Benchmark for HoPtGe2 (Immm)

Volume: calculated: r2SCAN meta-GGA 19.08 Å³/atom | lab: 19.27 Å³/atom (diffraction); 18.88 Å³/atom (diffraction)